When Ga2GeSe [Pna21] is calculated with HSE, the volume is 24.0 Å3/atom.
We ran r²SCAN on Mg₃Sb [Pm3̄m] (spin-unpolarized) and found that its volume is 22.4 Å3/atom.
We ran r2SCAN+rVV10 on Li₂Mg₁₂ScAlO₁₆ [R3̄m] and found that its volume is 9.2 Å3/atom.
When CaWO4 (I41/a) is measured, the volume is 13.04 Å³/atom (298 K, diffraction). We ran HSE on CaWO4 [I41/a] and found that its volume is 13.2 Å3/atom.
We ran r²SCAN on ScMo₂C₃ [P6₃/mmc] and found that its volume is 10.8 Å3/atom.
We ran r2SCAN+rVV10 on Cs₂HgZn₂SnTe₆ [C2/c] and found that its volume is 37.6 Å3/atom.
When Mg₃CdS₄ [P4̄3m] is calculated with r²SCAN, the volume is 23.3 Å3/atom.
When Ta2O3Br3 [Amm2] is calculated with HSE, the volume is 29.1 Å3/atom.
When NaBiTi₂O₆ [R3] is calculated with r2SCANh, the volume is 11.7 Å3/atom.
We ran HSE06+D3 on In₂GaSiS₃ [P3̄m1] and found that its volume is 23.2 Å3/atom.
We ran GGA-PBEsol on ZrNb3N3 [Pm-3m] and found that its volume is 12.1 Å3/atom.
We ran r²SCAN on Zn3Ga9O16 [P-4m2] and found that its volume is 10.5 Å3/atom.
When Al₂SnO₅ [P2/m] is calculated with r²SCAN, the volume is 11.6 Å3/atom.
We ran r²SCAN on Ca2Y2OsIr7 [R3m] and found that its volume is 17.8 Å3/atom.
We ran r²SCAN on Re₃Al₂B [P4₁32] and found that its volume is 13.1 Å3/atom.
When CsLaCd₂Te₂S₂ [R3̄m] is calculated with r2SCAN+rVV10, the volume is 34.0 Å3/atom.
When HfTaCP [Pnnm] is calculated with GGA-PBEsol, the volume is 13.9 Å3/atom.
We ran r2SCAN+rVV10 on Li3TaMo2Os2Ir4 [P-3m1] and found that its volume is 13.8 Å3/atom.
When Rb₃MgTiBr₉ [P3m1] is calculated with r²SCAN, the volume is 32.6 Å3/atom.
When NbC₈ [P6/mmm] is calculated with LDA, the volume is 8.9 Å3/atom.
When TiNb₄ [I4/m] is calculated with r²SCAN, the volume is 17.8 Å3/atom.
We ran r²SCAN on Sc2SCl2 [P-3m1] and found that its volume is 21.5 Å3/atom.
When Ti₂Ta₂O₉ [Cmcm] is calculated with r²SCAN, the volume is 12.9 Å3/atom.
When HgBe₄Te₅ [I4̄m2] is calculated with r2SCAN+rVV10, the volume is 24.7 Å3/atom.